DFT (r2SCAN) run on trigonal AgAl2Pd2Sc (No. 164) finished: ρλ along the worst axis = 14.6 ×10⁻¹⁶ Ω m²
DFT (r2SCAN) run on monoclinic AuPdSr2 (No. 11) finished: Re(ε) at 633 nm = -3.4, ε2 at 633 nm = 14
r2SCAN+U run on hexagonal FeInO3 finished: electron effective mass m* = 2.90 m_0
DFT (r2SCAN) run on Pd6CuZn2 (P42/mnm) finished: copper electric field gradient (Vzz) = -1.49 ×10²¹ V/m², copper electric field gradient (EFG) asymmetry parameter = 0.83, unsigned quadrupole coupling constant (QCC) of Cu = 7.91 MHz, highest-frequency Cu NQR line = 4.38 MHz, zinc electric field gradient (Vzz) = -0.82 ×10²¹ V/m², zinc electric field gradient (EFG) asymmetry parameter = 0.78
DFT (r2SCAN) run on rhombohedral Al3HfNi4 (No. 166) finished: color coordinate L* = 74, redness (a*) = 2, yellowness (b*) = 3, chroma in the CIE L*a*b* colour space = 3
r2SCAN+rVV10 run on C6H14Cl2N2O2Zn (P-1) finished: average volume per atom = 10.2 Å3/atom [experiment: volume = 11.14 Å³/atom (150 K, diffraction)]
DFT (r2SCAN) run on tetragonal Nb4Pt3Rh (No. 123) finished: mean Bader atomic volume of niobium = 13.3 Å^3, mean Bader atomic volume of rhodium = 17.3 Å^3, mean Bader atomic volume of platinum = 19.2 Å^3
DFT (r2SCAN) run on Ni6Pt (C2/m) finished: on-site magnetic moment m_Pt = 0.31 Bohr magnetons
DFT (r2SCAN) run on Au2SnP2 (Cmcm) finished: smallest phosphorus–phosphorus separation d_min = 2.19 Å, closest Au–P contact distance = 2.33 Å, closest Au–Sn contact distance = 2.83 Å
r2SCAN with spin–orbit coupling run on hexagonal Cl3H2Sc (No. 194) finished: spin splitting of the valence band = 0.00 meV, VB spin-splitting coefficient α = 0.00 eV Å, magnitude of the conduction-band spin splitting = 0.00 meV, spin-splitting parameter α of the conduction band = 0.00 eV Å
DFT (r2SCAN) run on Y2ZnRhO6 (P21/c) finished: ratio of bulk modulus to shear modulus = 2.69, compressional wave velocity = 6.55 km s⁻¹, shear-wave speed cs = 3.26 km s⁻¹, average speed of sound = 3.66 km s⁻¹, T_Debye = 484 K, minimum lattice thermal conductivity = 1.4 W/m-K
r2SCAN+rVV10 run on trigonal Gd2Rb2STe3 (No. 156) finished: electron effective mass m* = 0.66 m_0